SevenNet-0+D3(BJ) (machine-learned potential) run on CdZn5O6 [Amm2] finished: mean atomic volume = 14.7 Å³ per atom
PET-OMAD-S (machine-learned potential) run on wurtzite zinc monoxide [No. 186], +1% uniaxial strain along [0001] finished: mean atomic volume = 11.8 Å³ per atom [experiment: unstrained ZnO (P63mc): volume = 11.80 Å³/atom (diffraction)]
DFT-PBEsol run on cubic HgFeAl4S8 [No. 216] finished: mean atomic volume = 18.4 Å³ per atom
DFT-r2SCAN run on tetragonal rubidium pertechnetate [No. 88], at 3 GPa finished: mean atomic volume = 16.9 Å³ per atom [experiment: RbTcO4 (I41/a) at ambient pressure: volume = 18.70 Å³/atom (diffraction)]
DFT-PBEsol run on triclinic Si2As3PO14 [No. 1], +2% biaxial strain in the (001) plane finished: mean atomic volume = 10.7 Å³ per atom
DFT-PBE run on face-centered cubic gold finished: mean atomic volume = 18.2 Å³ per atom [experiment: volume = 16.96 Å³/atom (diffraction)]
DFT-PBEsol run on tetragonal indium orthovanadate [No. 88], +0.75% uniaxial strain along [110] finished: mean atomic volume = 10.9 Å³ per atom [experiment: unstrained InVO4 (Cmcm): volume = 13.53 Å³/atom (diffraction)]
DFT-PBEsol run on orthorhombic In6NP5 [No. 21] finished: mean atomic volume = 23.8 Å³ per atom
PET-OMat-S (machine-learned potential) run on Pb7S4Se3 [R-3m], +1.5% uniaxial strain along [0001] finished: mean atomic volume = 28.4 Å³ per atom
PET-OMAD-S (machine-learned potential) run on rhombohedral ZrTa6C7 [No. 166], +2% uniaxial strain along [0001] finished: mean atomic volume = 11.2 Å³ per atom
GFN1-xTB (tight binding) run on tetragonal GeSi4C5 [No. 82], -1% uniaxial strain along [110] finished: mean atomic volume = 11.4 Å³ per atom
DFT-PBE run on orthorhombic B2Al2P3As [No. 38] finished: mean atomic volume = 16.6 Å³ per atom